Co2Ag3Cu11 (space group P3m1, #156), uniaxial strain ∥ [0001]: -2.4% by EAM (force field) -> volume 13 Å³/atom
Hf3Nb3CN5 (space group P4mm, #99) by r²SCAN -> volume 11 Å³/atom
K2MgSnF6 (space group Fm-3m, #225), under an applied pressure of 5 GPa by PET-OMat-S (machine-learned potential) -> volume 16 Å³/atom
Ga7PSb6 (space group R3m, #160) by PET-OMat-S (machine-learned potential) -> volume 29 Å³/atom
TaMoAs2Cl2 (space group Cm, #8), uniaxial strain ∥ [001]: +1.2% by PBE+D3(BJ) -> volume 19 Å³/atom
TaW6 (space group I4/mmm, #139), (001) in-plane biaxial strain of +1.5% by GFN1-xTB (tight binding) -> volume 17 Å³/atom
BiScO3 (space group R3c, #161) by CHGNet 0.3.0 (machine-learned potential) -> volume 14 Å³/atom; vs observed: BiScO3 (C2): volume 13.73 Å³/atom (diffraction)
HfWTi2O8 (space group Pm, #6) by vdW-DF-C09 -> volume 11 Å³/atom